Simulation summary

With PET-MAD-S 1.6 (machine-learned potential), we obtain for ordered Ta1.5Nb0.5O5 (Pmm2) (under biaxial strain of +0.5% in the (001) plane) an energy relative to the unstrained cell of 0.705 meV/atom and a mean in-plane stress, positive in tension of 1.808 GPa. Calculations on barium lead tin oxide (BaPbSn2O6) (P4/mmm) with mBJ yield a mean electron mass of 0.30 m_e. Calculations on La5Pb3 (P63/mcm) with PET-OMAD-S (machine-learned potential) (remark: doubtful: it relaxed to a cell whose proportions differ from the given one's by over 8%) yield a volume of 33.2 Å³/atom. With SevenNet-0 (machine-learned potential), we obtain for TeMoO6 (P4mm) a bulk modulus of 147 GPa. Calculations on niobium chromium nitride (Nb3Cr2N5) (C2/m) with PBE yield a density of states within about 0.2 eV of the Fermi level of 0.475 states/eV per atom, a spin polarisation near the Fermi level of 18.17 %, a shear modulus (Hill average) of 126.0 GPa, a Young's modulus (Hill average) of 327.4 GPa, a largest spin moment on one atom of 2.175 μB and a Poisson's ratio (Hill average) of 0.299. With PBEsol, we obtain for Pd2Si (Fm-3m) (+1.5% biaxial strain in the (001) plane, other dimensions held) a lowest optical phonon at the zone centre (negative if imaginary) of 176.7 cm⁻¹. With PET-OMAD-S (machine-learned potential), we obtain for Pb2GeSi5 (Cm) (-2% uniaxial strain along [010]) a volume of 24.4 Å³/atom. With Stillinger-Weber (force field), we obtain for CdHgZnS3 (P3m1) (-1% biaxial strain in the (0001) plane) a lowest optical phonon at the zone centre (negative if imaginary) of 55.44 cm⁻¹. Calculations on α-NiS (P63/mmc) (under biaxial strain of +1.2% in the (0001) plane) with PBE yield a volume of 13.6 Å³/atom. Experiment gives unstrained NiS (P63/mmc) a volume of 13.60 Å³/atom (diffraction). With PBEsol, we obtain for lead titanium tin oxide (Pb2TiSnO6) (Pmm2) (under biaxial strain of -1% in the (100) plane) a longest distance from Ti to its first shell of neighbours of 2.036 Å and a strain normal to the (100) plane of 0.728 %. With optB88-vdW, we obtain for Co3Au (Pm-3m) (+1.5% uniaxial strain along [111]) a net moment of 1.24 μB/atom. With r2SCAN+rVV10, we obtain for lead oxide (PbO) (Pmn21) (under biaxial strain of +0.75% in the (010) plane) an energy relative to the unstrained cell of 0.323 meV/atom and a mean in-plane stress, positive in tension of 0.619 GPa. With PBEsol, we obtain for cadmium zinc oxide (Cd5ZnO6) (Cm) (remark: doubtful) a density of states within about 0.4 eV of the Fermi level of 0.037 states/eV per atom. With r2SCAN, we obtain for ordered Ba0.5Ca0.5TiO3 (Imm2) a calculated smallest direct gap of 2.693 eV. With PBEsol, we obtain for ordered GeS0.25Se0.5Te0.25 (Pm) (remark: doubtful: it includes the strain energy of another functional's geometry) an energy of formation of -0.20 eV/atom. Calculations on ordered In0.5Ga0.5P0.5As0.5 (R3m) with WC yield a calculated band gap of 0.00 eV. Calculations on ordered Ba0.5Sr0.5ZrO3 (Amm2) (under biaxial strain of +1% in the (001) plane) with MACE-MPA-0 (machine-learned potential) yield a volume of 15.3 Å³/atom. With HSE06@PBE, we obtain for Al2GaN2P (P21) (uniaxially strained by +2% along [100]) a calculated smallest direct gap of 3.533 eV. With PBEsol, we obtain for intermetallic Pd2Zn (Cmcm) (under 8 GPa pressure) a volume of 13.6 Å³/atom. With PBE, we obtain for zirconium tantalum carbide (ZrTaC2) (P4/mmm) (under biaxial strain of -0.8% in the (001) plane) a lattice constant a of 3.219 Å, a lattice constant c of 4.577 Å, a density of 10.37 g/cm³, a mean distance to the nearest neighbour of 2.276 Å, a shortest distance from Ta to its first shell of neighbours of 2.276 Å and a longest distance from Ta to its first shell of neighbours of 2.288 Å. With MACE-MPA-0 (machine-learned potential), we obtain for tin lead oxide (SnPbO3) (Amm2) (fixed SnGeO3 cell) a lowest optical phonon at the zone centre (negative if imaginary) of 22.96 cm⁻¹. Calculations on Se3Cl2 (P21/c) (uniaxially strained by +2.4% along [100]) with PET-MAD-S 1.6+D3(BJ) (machine-learned potential) yield an energy relative to the unstrained cell of 0.949 meV/atom and a uniaxial stress, positive in tension of 0.458 GPa. Calculations on A15 Zr3Au (Pm-3n) with PBEsol yield a density of states within about 0.2 eV of the Fermi level of 1.045 states/eV per atom. With PBE, we obtain for ScYSi2O7 (C2) (under biaxial strain of -0.5% in the (001) plane) a volume of 12.4 Å³/atom. Calculations on ordered Cd0.5Hg0.5Te (P-6m2) (Amm2 symmetry before relaxation) with PBEsol yield a calculated band gap of 0.00 eV. Calculations on CoPd (R-3m) with PET-OMat-S (machine-learned potential) yield an energy relative to the P3m1 structure of 42.08 meV/atom. With MACE-MPA-0 (machine-learned potential), we obtain for 1T-MnLi2O2 a volume of 9.7 Å³/atom. As measured, it has a volume of 9.38 Å³/atom (diffraction). Calculations on ordered Si0.5Ge0.5 (P63mc) (under biaxial strain of -4.5% in the (0001) plane) with Tersoff (force field) yield a volume of 19.9 Å³/atom. With PBEsol, we obtain for LiLaPbP2 (Pmmm) an energy of formation of -0.75 eV/atom. With mBJ, we obtain for ordered ZnS0.2Se0.6Te0.2 (Imm2) (remark: doubtful) a hole mass (harmonic mean over directions) of 0.600 m_e. Calculations on MnPt2Co9 (P-3m1) with SevenNet-l3i5 (machine-learned potential) yield an energy of formation of -0.01 eV/atom. Calculations on HfSSe (P21/m) (uniaxially strained by +1.6% along [001]) with GW (G₀W₀@PBE) yield a calculated smallest direct gap of 1.493 eV.